[PBEsol] BeGaAlSe4 (space group I-4), +1.6% biaxial strain in the (001) plane (remark: without LO-TO splitting): highest phonon wavenumber at q = 0 (without LO–TO splitting) = 492 cm-1
[HSE06] TiRuRh2 (space group P4/mmm, tetragonal): incompressibility = 269 GPa
[SevenNet-0 (machine-learned potential)] LaYCu4 (space group F-43m, cubic): Hill shear modulus = 10.65 GPa, Hill-averaged Young's modulus = 30.57 GPa, elastic constant C11 = 93.77 GPa, elastic constant C12 = 70.59 GPa, elastic constant C44 = 10.07 GPa, Poisson's ratio (Voigt–Reuss–Hill average) = 0.435
[PBEsol] B7NP6 (space group I-4m2): lowest Γ-point phonon frequency excluding acoustic modes (imaginary reported as negative) = 107.0 cm-1
[Stillinger-Weber (force field)] HgZn2SeTe2 (space group Imm2), +1% uniaxial strain along [010]: lowest Γ-point phonon frequency excluding acoustic modes (imaginary reported as negative) = 54.47 cm-1
[HSE06] Ba3S2Te (space group P-3m1, trigonal): calculated Eg (direct) = 2.694 eV
[r2SCAN+rVV10] ZrCu3NiGa (space group R3m, rhombohedral): calculated electronic band gap = 0.00 eV
[rigid-ion Morse (force field)] rutile tin(IV) oxide, (100)-plane biaxial strain: -3.6%: lowest Γ-point phonon frequency excluding acoustic modes (imaginary reported as negative) = 174.0 cm-1
[PET-OMat-S (machine-learned potential)] TiNb2N (space group P4/nmm, tetragonal): lowest Γ-point phonon frequency excluding acoustic modes (imaginary reported as negative) = 81.39 cm-1
[HSE06+D3] elemental fluorine (F) (space group R-3m, rhombohedral), 6 GPa (remark: without LO-TO splitting): highest phonon wavenumber at q = 0 (without LO–TO splitting) = 1115 cm-1
[PBEsol] Ag3TaS2Te2 (space group C2), on the lattice of Ag3BiS2Te2 (remark: without LO-TO splitting): highest phonon wavenumber at q = 0 (without LO–TO splitting) = 373 cm-1
[PET-MAD-S 1.6+D3(BJ) (machine-learned potential)] Cd2MgZn3S2Se4 (space group P1, triclinic): polycrystalline transverse sound velocity = 2.163 km/s, θD^el = 251.7 K
[r2SCAN] KAg2RhF6 (space group R-3), on the lattice of RbAg2RhF6: average nearest-neighbour interatomic distance = 2.144 Å, avg. NN distance at the K site (6 neighbors) = 2.678 Å
[HSE06] C54 titanium digermanide (space group Fddd, orthorhombic), (001)-plane biaxial strain: -1%: calculated electronic band gap = 0.00 eV; vs experiment: unstrained TiGe2 (Fddd): band gap = 0 eV (metallic, no gap)
[r2SCAN+rVV10] In2Ga4AsP3BiSb (space group C2, monoclinic): V/N = 25.3 Å³/atom
[PET-OMAD-S (machine-learned potential)] MgAgAs-type LuNiSb, 8 GPa (remark: without LO-TO splitting): highest phonon wavenumber at q = 0 (without LO–TO splitting) = 211 cm-1
[WC] ordered Mg0.5Hg0.5S (space group R3m, rhombohedral): V/N = 24.1 Å³/atom
[HISS+SOC] Ba2Rh (space group P-3m1, trigonal): V/N = 44.8 Å³/atom
[r2SCAN+rVV10] LaTi2Ga2 (space group I4/mmm, tetragonal): electronic density of states near the Fermi level (within about 0.2 eV) = 0.772 states/eV per atom, spin polarisation near the Fermi level = 7.92 %, largest local magnetic moment (spin contribution) = 0.948 μ_B
[TASK] GaAlB2As4 (space group Cm, monoclinic) (remark: doubtful): CBM effective mass = 0.33 m₀
[PBEsol] hexagonal Ni3In: electronic density of states near the Fermi level (within about 0.2 eV) = 1.108 states/eV per atom, spin polarisation near the Fermi level = -39.37 %, largest local magnetic moment (spin contribution) = 0.180 μ_B
[MACE-MPA-0 (machine-learned potential)] LiNbO3-type magnesium titanium trioxide: V/N = 10.6 Å³/atom; vs experiment: MgTiO3 (R-3): volume = 10.25 Å³/atom (diffraction)
[PBEsol] ScGa2AlN4 (space group Cmmm): heat of formation = -0.92 eV per atom
[BEEF-vdW] MoCo (space group P4/mmm), -2% biaxial strain in the (001) plane: lowest Γ-point phonon frequency excluding acoustic modes (imaginary reported as negative) = 176.7 cm-1